Calculated properties

With HSEsol, we obtain for galena (lead sulfide) ([110] axis strained uniaxially by +1.5%) a theoretical band gap of 0.60 eV. In experiments on unstrained PbS (Fm-3m), the band gap is 0.41 eV (direct).

Calculations on Hf1 P2 Ru2 (I4/mmm, #139) with rSCAN yield a theoretical band gap of 0.00 eV.

With r²SCAN, we obtain for strontium disulfide (C2/c, #15) (at the lattice parameters of CaS2) a theoretical band gap of 1.72 eV. As measured, SrS2 (C2/c) has a band gap of 2.47 eV (nanostructure, diffuse reflectance).

With r²SCAN, we obtain for rhodium trifluoride (R-3c, #167) a theoretical band gap of 1.37 eV.

With r²SCAN+rVV10, we obtain for In1 Li2 Rh1 (F-43m, #216) a theoretical band gap of 0.00 eV.

With LDA, we obtain for ordered RbMg0.5Cd0.5F3 (Fm-3m, #225) a theoretical band gap of 4.92 eV.

Calculations on Ca4Ta2O9 (P63/m) with r²SCAN50 yield a theoretical band gap of 9.54 eV.

With GGA-PBEsol, we obtain for MgMn6Se5Te2 (R3m) (remark: not the ground state) a theoretical band gap of 0.00 eV.

With HSEsol, we obtain for Mg2Cd2Hg2Te5S (C2) a theoretical band gap of 1.24 eV.

Calculations on ordered HfSi1.5Ge2.5 (R3m, #160) with LDA (remark: doubtful: the gap is so narrow that the bands may be crossed or inverted) yield a theoretical band gap of 0.13 eV.

Calculations on scandium tantalate (I-4m2, #119) with r²SCAN+D3(BJ)-ATM yield a theoretical band gap of 3.25 eV.

With HSE, we obtain for B1 Ga1 P2 (P-4m2, #115) (P = 2 GPa) a theoretical band gap of 1.07 eV.

Calculations on strontium chromate (I41/amd, #141) (at the lattice parameters of CaCrO4) with B3LYP yield a theoretical band gap of 3.99 eV. When unstrained SrCrO4 (monazite-type, P21/c) is measured, the band gap is 2.45 eV (optical absorption).

Calculations on ordered In0.375Ga0.625Se0.625S0.375 (P3m1, #156) ((0001) biaxial strain, ε = +1.5%) with B1WC yield a theoretical band gap of 1.26 eV.

Calculations on Li1 N2 Ta1 (I-42d, #122) with GW (G0W0@r²SCAN) yield a theoretical band gap of 3.00 eV.

With HSE, we obtain for N6 Zn1 (C2, #5) ((001) biaxial strain, ε = -0.8%) a theoretical band gap of 4.94 eV.

Calculations on Ba2 Cd1 H6 (P-3m1, #164) (at the lattice parameters of Ba2MgH6) with HSE yield a theoretical band gap of 2.36 eV.

Calculations on Al1 As1 Ba2 O6 (Fm-3m, #225) with HSE yield a theoretical band gap of 2.42 eV.

With PBE0, we obtain for Al2 As3 Ga1 (I-4m2, #119) (+2% [001] uniaxial strain, lateral dimensions fixed) a theoretical band gap of 2.66 eV.

With HISS, we obtain for C1 Ge3 (R-3m, #166) a theoretical band gap of 0.00 eV.

Calculations on Al5 Mn1 (Amm2, #38) with HSE yield a theoretical band gap of 0.00 eV.

Calculations on Fr1 I4 Rb3 (Cmmm, #65) (at the lattice parameters of FrK3I4) with DD-RSH-CAM yield a theoretical band gap of 6.46 eV.

Calculations on Bi4 O4 Se3 (Amm2, #38) with HSE03 yield a theoretical band gap of 1.08 eV.

Calculations on Ag1 Cs1 Mg1 S2 (Cmme, #67) ((010) plane strained biaxially by +3%, remaining dimensions unchanged) with HSE yield a theoretical band gap of 3.33 eV.

With HSE12, we obtain for Ba1 Ca1 Sn1 (P4/nmm, #129) a theoretical band gap of 0.83 eV.

With HSE, we obtain for Rh5Ni (P4/mmm) (-1% uniaxial strain along [001]) a theoretical band gap of 0.00 eV.

With evGW0@r²SCAN, we obtain for Cd1 K4 P2 (R-3m, #166) a theoretical band gap of 2.10 eV.

Calculations on ordered Ba0.5Sr2.5SiO5 (Fmm2, #42) with HISS+SOC yield a theoretical band gap of 6.08 eV.

With mBJ, we obtain for Ca4OS3 (Pmn21) (+2.4% shear strain between [100] and [010]) a theoretical band gap of 4.34 eV.

With HSE03, we obtain for ordered Cs0.5Rb1.5Se (P-4m2, #115) a theoretical band gap of 2.36 eV.

Calculations on ordered PdGe0.2Si0.8 (P4/mmm, #123) (at the lattice parameters of Ru5GeSi4) with HSE yield a theoretical band gap of 0.00 eV.

Calculations on Hf1 O8 Si1 Ti2 (Cmm2, #35) (P = 3 GPa) with HSE yield a theoretical band gap of 3.42 eV.